{"formula": "CdHgO2", "sg": "P63/mmc", "measured": "CdHgO2 (C2/m): volume = 15.04 Å³/atom (diffraction)", "xc": "r2SCANh", "cell volume per atom [Å3/atom]": 16.3}
{"formula": "C4Ge7Si3", "sg": "R3m, #160", "xc": "r2SCAN", "cell volume per atom [Å3/atom]": 15.7}
{"formula": "titanium tantalum carbide (TiTa5C3)", "sg": "R3, #146", "xc": "PBEsol", "cell volume per atom [Å3/atom]": 13.5}
{"formula": "aluminum telluride (Al2Te5)", "sg": "Cmc21, #36", "case": "+2% biaxial strain parallel to (001)", "xc": "PET-OMAD-S+D3(BJ) (machine-learned potential)", "cell volume per atom [Å3/atom]": 29.5}
{"formula": "W5MoAl2 intermetallic", "sg": "P-4m2, #115", "xc": "optB88-vdW", "cell volume per atom [Å3/atom]": 15.6}
{"formula": "Hf2PtNi intermetallic", "sg": "Amm2, #38", "xc": "r2SCAN", "cell volume per atom [Å3/atom]": 17.5}
{"formula": "LaCu2Ga3 intermetallic", "sg": "P6/mmm, #191", "xc": "LDA", "cell volume per atom [Å3/atom]": 16.5}
{"formula": "strontium palladium antimonide (SrPdSb)", "sg": "P-6m2, #187", "xc": "LDA", "cell volume per atom [Å3/atom]": 25.4}
{"formula": "SeTeZn2", "sg": "Cm, #8", "case": "+0.8% biaxial strain parallel to (001)", "xc": "MACE-MPA-0 (machine-learned potential)", "cell volume per atom [Å3/atom]": 31.3}
{"formula": "sodium iron iodide (NaFeI4)", "sg": "I-4, #82", "xc": "PBEsol", "remark": "not the ground state", "cell volume per atom [Å3/atom]": 43.2}
{"formula": "TaMo3 intermetallic", "sg": "Fm-3m, #225", "xc": "r2SCAN", "cell volume per atom [Å3/atom]": 16.1}
{"formula": "strontium calcium arsenide (Sr7CaAs4)", "sg": "R3m, #160", "xc": "r2SCAN", "cell volume per atom [Å3/atom]": 44.1}